DFT results

r²SCAN+D3 run on In2Zn3S6 in P3m1, trigonal finished: unit cell dimension a = 3.856 Å, cell length c = 18.131 Å; vs expt.: a = 3.87, c = 18.9 Å (X-ray diffraction)
PBE run on GdPt in Pnma finished: formation energy from the elements = -1.22 eV/atom; vs expt.: formation enthalpy -1.133 eV/atom (powder, direct synthesis calorimetry)
G0W0@r²SCAN+U run on calcite-type FeBO3 in R-3c, on the r2SCAN+U structure finished: calculated Eg (direct) = 4.26 eV
HSE06 run on green phase CuTm2BaO5 finished: ion-clamped dielectric constant = 4.17
r²SCAN+D3 run on beryllonite (NaBePO4) in P21/c finished: εs = 6.2
AM05 run on c-BN finished: unit cell dimension a = 3.605 Å; vs expt.: a = 3.616 Å (zincblende, X-ray powder diffraction)
BLYP run on FeBaF4 in Cmc21, orthorhombic finished: εs = 13.7
PBEsol, Reuss's bound at 300 K, on the crystal relaxed again in that run on GdB6 in Pm-3m, cubic finished: K0 = 165 GPa; vs expt.: bulk modulus 190 GPa (single crystal, 298 K, X-ray compression)